Calculations on tetragonal TaP in I4_1md (-1.2% uniaxial strain along [001]) with PBEsol yield a volume per atom of 15 A^3/atom.
Calculations on HfWSSe3 in P3m1 with rVV10 yield a volume per atom of 23 A^3/atom.
With r2SCAN, we obtain for tetragonal ZrOSe in P4/nmm a volume per atom of 15 A^3/atom.
With HISS+SOC, we obtain for tetragonal YInSc2Te2 in P4mm (+1.6% biaxial strain in the (001) plane) a volume per atom of 27 A^3/atom.
With PET-OMat-S (machine-learned potential), we obtain for orthorhombic Ca2Co4B4ON in Cmmm a volume per atom of 10 A^3/atom.
Calculations on rhombohedral PdPtF6 in R-3 (-1% uniaxial strain along [0001]) with r2SCAN yield a volume per atom of 13 A^3/atom. In experiments on unstrained PdPtF6 (R-3), the volume is 13.11 Å³/atom (diffraction).
With PBEsol, we obtain for trigonal LaCuS2 in P3m1 a volume per atom of 22 A^3/atom. When LaCuS2 (P21/c) is measured, the volume is 20.86 Å³/atom (diffraction).
With r2SCAN, we obtain for pyrite-type MgO2 a volume per atom of 9 A^3/atom.
With Stillinger-Weber (force field), we obtain for rhombohedral CdZn5S6 in R3m a volume per atom of 21 A^3/atom.
Calculations on rhombohedral Mg3CdSe2Te2 in R3m with PET-MAD-S 1.6 (machine-learned potential) yield a volume per atom of 30 A^3/atom.
With optB88-vdW, we obtain for tetragonal Hf3ZrRh2 in P4mm a volume per atom of 19 A^3/atom.
Calculations on Rb2NiO2 in I4/mmm with r²SCAN50 yield a volume per atom of 22 A^3/atom. In experiments on it, the volume is 22.82 Å³/atom (diffraction).
Calculations on cubic Nb6MoSn in Pm-3 with PET-MAD-S 1.6 (machine-learned potential) yield a volume per atom of 18 A^3/atom.
Calculations on monoclinic AsSe2 in C2/m with r²SCAN+D3(BJ) yield a volume per atom of 26 A^3/atom.
With rigid-ion Morse (force field), we obtain for tetragonal MgZn2O3 in I-4m2 (at 15 GPa) a volume per atom of 11 A^3/atom.
Calculations on tetragonal HfGeS in P4/nmm with r2SCAN yield a volume per atom of 17 A^3/atom. Experimentally, it has a volume of 17.25 Å³/atom (diffraction).
With PET-OMat-S (machine-learned potential), we obtain for Co4Ni in Immm (+1.2% biaxial strain in the (100) plane) a volume per atom of 11 A^3/atom.
Calculations on monoclinic Sc2CuPdAl2 in C2/m with r2SCAN yield a volume per atom of 17 A^3/atom.
With PBEsol, we obtain for Nb2O5 in Ama2 a volume per atom of 23 A^3/atom. In the lab, Nb2O5 (C2/c) shows a volume of 11.91 Å³/atom (diffraction).
Calculations on tetragonal HfFeNiSi2 in I-4m2 with MS-B86bl yield a volume per atom of 13 A^3/atom.
With PET-OMat-S (machine-learned potential), we obtain for cubic NaKHgTe in F-43m a volume per atom of 33 A^3/atom.
Calculations on tetragonal Li2BaP2 in I4/mmm with PBEsol yield a volume per atom of 19 A^3/atom.
Calculations on Cu3TaS3Te in R3m with r2SCAN yield a volume per atom of 22 A^3/atom.
Calculations on orthorhombic Si2CGe in Pmn2_1 (-1.2% uniaxial strain along [010]) with HSE06 yield a volume per atom of 15 A^3/atom.
With r²SCAN+D3(BJ), we obtain for baddeleyite-type TiO2 in P21/c a volume per atom of 10 A^3/atom. Experiment gives TiO2 (P21/c) a volume of 8.68 Å³/atom (diffraction).
With r²SCAN+SOC, we obtain for tetragonal Mo3In in P4/mmm a volume per atom of 17 A^3/atom.
Calculations on zinc-blende SnC in F-43m with PET-MAD-S 1.6 (machine-learned potential) yield a volume per atom of 16 A^3/atom.
Calculations on monoclinic Mg3CdHg2Se6 in C2/m with PBEsol yield a volume per atom of 28 A^3/atom.
Calculations on triclinic GeSe in P-1 with rVV10 yield a volume per atom of 29 A^3/atom. Experimentally, GeSe (Pnma) has a volume of 22.57 Å³/atom (diffraction).
Calculations on monoclinic RbKO2 in C2/c with MACE-MPA-0 (machine-learned potential) yield a volume per atom of 22 A^3/atom.
With r²SCAN+SOC, we obtain for tetragonal NbTa3 in P4_2/mmc a volume per atom of 18 A^3/atom.
Calculations on hafnon (HfSiO4) (+2% biaxial strain in the (110) plane) with r2SCAN yield a volume per atom of 11 A^3/atom. When unstrained HfSiO4 (I41/amd) is measured, the volume is 10.73 Å³/atom (diffraction).